We ran PBE on HfTa2Nb2C5 (Imm2) (+1% biaxial strain in the (001) plane) and found that its lattice parameter along the a axis is 3.225 angstrom, its b-axis lattice constant is 4.545 angstrom, its lattice constant c is 15.87 angstrom, its mass density is 11.23 g/cm^3, its mean nearest-neighbour distance is 2.250 angstrom and its shortest Hf–X distance (X in the first shell) is 2.273 angstrom.

When ordered Si<sub>0.5</sub>Ge<sub>0.5</sub> (Pmma) is calculated with PBE, the lowest q = 0 optical phonon frequency ν<sub>opt</sub> (minus sign if imaginary) is 98.31 cm^-1.

When CoCu (R-3m) is calculated with PBEsol, the lattice parameter along the a axis is 2.469 angstrom, the lattice constant c is 12.46 angstrom, the mass density is 9.279 g/cm^3 and the mean nearest-neighbour distance is 2.469 angstrom.

When BiSbS3 (C2/m) is calculated with HSE06, the calculated band gap E<sub>g</sub> is 0.68 eV.

We ran PBE+rVV10L on ilmenite-type zinc metasilicate and found that its average volume per atom is 9.2 Å^3/atom. When ZnSiO3 (C2/c) is measured, the volume is 11.05 Å³/atom (diffraction).

We ran HSE06@PBE on ordered Ge<sub>0.25</sub>Si<sub>0.75</sub>O<sub>2</sub> (P-4) (under uniaxial strain of +1% in the [100] direction) and found that its calculated band gap E<sub>g</sub> is 7.08 eV.

We ran PET-OMat-S (machine-learned potential) on K2Ag2SeTe (P4mm) and found that its lowest q = 0 optical phonon frequency ν<sub>opt</sub> (minus sign if imaginary) is 23.42 cm^-1.

When TaHfSe<sub>4</sub> (P-6m2) (with the lattice vectors of TaMoSe<sub>4</sub>) is calculated with PBE+D3(BJ), the mean nearest-neighbour distance is 2.597 angstrom and the average Hf-site bond length (6 nearest neighbors) is 2.616 angstrom.

We ran MS2 on wurtzite GaAs (P63mc) (+1.2% uniaxial strain along [0001]) and found that its lowest q = 0 optical phonon frequency ν<sub>opt</sub> (minus sign if imaginary) is 56.76 cm^-1.

When hcp metallic lithium (P6<sub>3</sub>/mmc) (biaxially strained by +3.6% in the (11-20) plane) is calculated with MEAM (force field), the lowest q = 0 optical phonon frequency ν<sub>opt</sub> (minus sign if imaginary) is 101.0 cm^-1.

When ScIn<sub>2</sub>GaO<sub>6</sub> (R3) is calculated with PBEsol (remark: doubtful: it includes the strain energy of another functional's geometry), the enthalpy of formation is -2.17 eV per atom.

When ordered CdSn<sub>0.5</sub>Ge<sub>0.5</sub>As<sub>2</sub> (P1) is calculated with r2SCAN, the average volume per atom is 27.1 Å^3/atom.

We ran PBE on InGaAlP3 (P3m1) and found that its average volume per atom is 22.7 Å^3/atom.

We ran AM05 on Ba<sub>2</sub>TiNbO<sub>6</sub> (P4/mmm) and found that its average volume per atom is 13.2 Å^3/atom.

When BaPd2PSb (P4mm) (+2% biaxial strain in the (001) plane) is calculated with MACE-MPA-0 (machine-learned potential), the strain energy is 3.100 meV/atom and the half-trace of the in-plane stress tensor (compression negative) is 1.099 GPa.

When Ag<sub>5</sub>NiSn<sub>2</sub> (Pm) (ε<sub>biax</sub> = +1% in the (100) plane, all other strains zero) is calculated with PBE, the D(E) averaged from about 0.2 eV below to about 0.2 eV above E<sub>F</sub> is 0.415 states/eV per atom.

We ran PBEsol on Ti3Zn (Pmm2) and found that its first-shell Zn bond distance (max.) is 2.869 angstrom.

When an atomically thin sheet of Sb<sub>2</sub>S<sub>3</sub> (antimony(III) sulfide) is calculated with HSE06@PBE, the calculated minimum direct band gap is 1.887 eV.

We ran PBE on GeSi2O6 (C222) (+1% biaxial strain in the (001) plane, other dimensions held) and found that its strain energy is 2.070 meV/atom and its half-trace of the in-plane stress tensor (compression negative) is 2.223 GPa.

We ran PET-MAD-S 1.6 (machine-learned potential) on CSi<sub>3</sub> (P-4m2) (under +2.25% shear between [100] and [001]) and found that its strain energy is 2.679 meV/atom and its shear stress σ<sub>s</sub> is 2.578 GPa.

When ScInSi<sub>2</sub>O<sub>7</sub> (C2) (under +1.5% shear between [010] and [001]) is calculated with PBE, the average electron effective mass is 0.54 m_0.

We ran RPBE on BaCd (Pm-3m) and found that its D(E) averaged from about 0.2 eV below to about 0.2 eV above E<sub>F</sub> is 0.799 states/eV per atom and its average band velocity magnitude at E<sub>F</sub> is 5.616 10⁵ m/s.

When DyNi4C (P6/mmm) is calculated with PBE, the enthalpy of formation is -0.27 eV per atom.

We ran PET-OMAD-S (machine-learned potential) on CdHg2Te3 (Cm) and found that its average volume per atom is 34.5 Å^3/atom.